When a (100) slab of PdCu5 (space group C2/m) (12.7 Å slab) is calculated with PET-MAD-S 1.6 (machine-learned potential), the surface energy is 1.66 J/m².
When In2Al5AsP6 (space group Cm) is calculated with GGA-PBEsol, the mean distance from P to its 4 nearest neighbours is 2.428 Å.
We ran PET-OMAD-S (machine-learned potential) on Li2AgSn (space group F-43m) and found that its volume is 17.0 Å³ per atom. When it is measured, the volume is 17.58 Å³/atom (diffraction).
When a (010) slab of WVO4 (space group Cmmm) (3.4 Å slab) is calculated with GGA-PBE, the mean distance to the nearest neighbour is 1.944 Å, the distance between the film's outermost nuclei is 2.584 Å and the shortest distance between two atoms is 1.930 Å.
We ran HSE on a (11-20) slab of NaYbS2 (space group R-3m) (3.9 Å slab) (remark: 4f levels left out) and found that its electron affinity is 2.35 eV.
We ran PET-MAD-S 1.6 (machine-learned potential) on delta-AuSn and found that its volume is 23.0 Å³ per atom. Experiment gives it a volume of 22.35 Å³/atom (diffraction).
When N substituting for O (7-fold site) in Cs2RbTaO8 (space group I-42m) (1 in 16) is calculated with HSE06+D3(BJ), the calculated gap between filled and empty levels is 3.320 eV, the net spin moment of the cell is 1 μB and the largest spin moment on one atom is 0.337 μB.
When a (101) slab of NaGaTe2 (space group I4/mcm) (15.5 Å slab) is calculated with HSE06@PBE, the electron affinity is 4.03 eV.
We ran r²SCAN on a (110) slab of zincblende Si0.5Ge0.5 (space group F-43m) (11.9 Å film with H-terminated surfaces) and found that its ionization potential is 4.65 eV.
We ran GGA-PBEsol on a (11-20) thin film of ordered Cd0.5Hg0.5Te (roughly 9 Å in thickness, a {110} face of the cubic parent, outermost tellurium substituted with sulfur) and found that its electron affinity is 4.89 eV.
When a (110) thin film of cadmium oxide (about 8 Å thick, with mercury in place of the outermost cadmium) is calculated with r2SCAN+D3(BJ), the work function is 5.38 eV.
We ran GGA-PBEsol on a (11-20) slab of NbVN2 (space group P3m1) (7.7 Å slab) and found that its work function is 3.90 eV.
When a (100) slab of CsO3Cl (space group Pmn2_1) (9.8 Å slab) is calculated with HSE06@PBE, the calculated smallest direct gap is 6.713 eV.
When a (001) slab of sodium thallide (space group Fd-3m) (3.7 Å slab) is calculated with GGA-PBEsol, the surface energy is 0.37 J/m².
When Hf2PbSi (space group Pmn21) is calculated with MACE-MPA-0 (machine-learned potential), the volume is 20.8 Å³ per atom.
When a two-dimensional structure of BiSbSeTe2 (space group R3m) (1 ML) is calculated with r2SCAN+D3(BJ), the mean distance to the nearest neighbour is 3.009 Å, the height between the outermost atoms is 7.151 Å and the lattice constant a is 4.236 Å.